First-principles data

3R-tungsten disulfide [R3m, #160] (+3% biaxial strain in the (0001) plane) was studied in r2SCAN+D3(BJ), where its lowest zone-centre optic mode frequency (negative when imaginary) equals 289.7 cm^-1, its directionally averaged lattice thermal conductivity κL at 300 K equals 97.77 W m⁻¹ K⁻¹, its lattice thermal conductivity κ⊥ (normal to c) at 300 K equals 144.7 W m⁻¹ K⁻¹, its lattice contribution to the c-axis thermal conductivity at 300 K equals 3.979 W m⁻¹ K⁻¹ and its isotopically pure lattice thermal conductivity κ_pure at 300 K, averaged over x, y and z equals 127.4 W m⁻¹ K⁻¹. Measurements on unstrained WS2 (P63/mmc) find a thermal conductivity of 53 W/(m K) (bilayer), a thermal conductivity of 124 W/(m K) (in the basal plane, 295 K) and a thermal conductivity of 1.7 W/(m K) (along c, 295 K).
silver indium telluride (AgInTe2) [R3m, #160] was studied in PET-OMat-S (machine-learned potential), where its Voigt–Reuss–Hill shear modulus equals 9.42 GPa, its E_VRH equals 25.83 GPa, its c11 equals 52.46 GPa, its c12 equals 32.87 GPa, its c13 equals 20.45 GPa and its c33 equals 49.28 GPa.
Within r2SCAN-L, HfTiCSb [P-6m2, #187] (on the lattice of HfZrCSb) is found to have a mean density of states in a window of roughly ±0.2 eV centred on EF of 0.655 states/eV per atom.
Within r2SCAN+SOC, TiRh2In [Fm-3m, #225] is found to have a mean density of states in a window of roughly ±0.2 eV centred on EF of 0.852 states/eV per atom and a Fermi velocity averaged over the Fermi surface of 2.658 10⁵ m/s.
Within PET-OMat-S (machine-learned potential), TaAuCuZn [F-43m, #216] is found to have a lowest zone-centre optic mode frequency (negative when imaginary) of 118.8 cm^-1.
Ba2SiGeO6 [Fm-3m, #225] was studied in r²SCAN, where its signed birefringence (nε − nω) equals 0.000.
BeAu2SnS4 [I-4, #82] (on the lattice of BeAg2SnS4) was studied in r²SCAN, where its mean nearest-neighbour distance equals 2.273 Å and its mean Au-site bond distance (CN = 4) equals 2.537 Å.
Within PBEsol, InSnSb [F-43m] (remark: doubtful: the cell is unstable against strain in DFT) is found to have a c11 of 37.27 GPa, a c12 of 42.44 GPa and a c44 of -12.74 GPa.